Within PBEsol+SOC, CrNi5 [P4/mmm] is found to have a magnetic moment of 0.3 μB per atom. Hf3MoC4 [I4/mmm, no. 139] was studied in DFT-PBEsol, where its V/N equals 12 Å³/atom. Ca2TiSnPN3 [Pm] (+2.4% biaxial strain in the (001) plane, other dimensions held) was studied in SOGGA (remark: doubtful: the gap is so narrow that the bands may be crossed or inverted), where its calculated energy gap equals 0.0 eV. Hg8Ge [I4/mmm, no. 139] was studied in WC, where its N(E) within ~0.2 eV of E_F equals 0.416 states/eV per atom. fcc Au was studied in DFT (r2SCAN), where its V/N equals 18 Å³/atom. Measurements on it find a volume of 16.88 Å³/atom (293 K, diffraction). Within DFT (LDA), MoNi5 [Cmmm, no. 65] is found to have a calculated energy gap of 0.0 eV. Within rev-vdW-DF2, P4SeO7 [P-1] (at 2 GPa) (remark: doubtful) is found to have an electron effective mass of 0.87 m_0. Ni4Au3In3 [P2/m, no. 10] was studied in rVV10 (remark: doubtful: it includes the strain energy of another functional's geometry), where its formation energy per atom equals 0.0 eV/atom. BaPb2Te3 [P-3m1, no. 164] (biaxial ε_∥ = +1%, (0001) plane) was studied in G0W0+BSE, where its 50th-percentile optical transition energy equals 3.161 eV. Within DFT (LDA), I [I4/mmm] (remark: doubtful: it relaxed to a cell whose proportions differ from the given one's by over 8%) is found to have a V/N of 34 Å³/atom. As measured, I (Cmce) has a volume of 42.63 Å³/atom (diffraction). MgHgSe2 [C2/m, no. 12] was studied in DFT (r2SCAN), where its N(E) within ~0.2 eV of E_F equals 0.256 states/eV per atom. Within DFT-PBEsol, HgBe7S5Se3 [P3m1, no. 156] is found to have an electron effective mass of 0.73 m_0. FeNi6Cu [P4/mmm, no. 123] was studied in PET-OMat-S (machine-learned potential), where its modulus of rigidity (Hill average) equals 89.24 GPa, its aggregate Young's modulus Y (VRH) equals 230.9 GPa, its elastic modulus C11 equals 256.5 GPa, its elastic modulus C12 equals 150.9 GPa, its elastic modulus C13 equals 152.7 GPa and its elastic modulus C33 equals 255.1 GPa. Ba4CuAgAu2O8 [I4/mmm] was studied in vdW-DF, where its calculated energy gap equals 0.0 eV. Within BLYP, NaLa2Se3 [P-3m1, no. 164] is found to have a N(E) within ~0.2 eV of E_F of 0.401 states/eV per atom. CsRb2Ag3As2 [R-3m, no. 166] was studied in BLYP, where its electron effective mass equals 0.36 m_0.